Simulation summary

InGa₃PNAs₂ (Pmm2, no. 25), m/n superlattice, m = 1, n = 1; GFN1-xTB (tight binding); volume: 21.1 Å³ per atom
lead(II) oxide (PbO) (Pmn2₁, no. 31); DFT (LDA) (remark: doubtful); mean electron mass: 0.28 electron masses
Cr₆CuPt (Pm3̄, no. 200), m/n superlattice, m = 1, n = 1; DFT-HSE06; computed band gap: 0.00 eV
SrLiBiTe3 (P21/m); DFT-r2SCAN; hole mass (harmonic mean over directions): 0.656 m_e
1T-CrTe2 (P-3m1); DFT (LDA); net moment: 0.78 μB per atom [measured: saturation moment per atom = 0.7 μB (magnetisation)]
ZrSnSi₂O₈ (P2/c, no. 13), m/n superlattice, m = 2, n = 2; DFT-HSE06; onset of strong absorption (10 per μm): 5.534 eV; reflectance at 589 nm: 10.40 %; refractive index at 589 nm: 1.952; extinction coefficient at 589 nm: 0.000; refractive index at 193 nm: 2.283; extinction coefficient at 193 nm: 0.341
kotulskite (palladium monotelluride); rev-vdW-DF2 (remark: doubtful: it includes the strain energy of another functional's geometry); energy of formation: -0.26 eV per atom [measured: formation enthalpy = -37.7 kJ/mol (kotulskite, 298.15 K)]
AgCdInS₃ (Cm, no. 8); DFT-HSE06; computed band gap: 1.31 eV